Calculated properties

Formula & Symmetry & Method & Mean atomic volume [Å³/atom] & lab value \\
\hline
chalcopyrite AlAgS$_2$ & - & PBE+D3(BJ) & 21.1 & volume 20.80 Å³/atom (diffraction) \\
Hg$_3$ZnS$_4$ & P$\bar{4}$3m & DFT (PBE) & 25.1 & - \\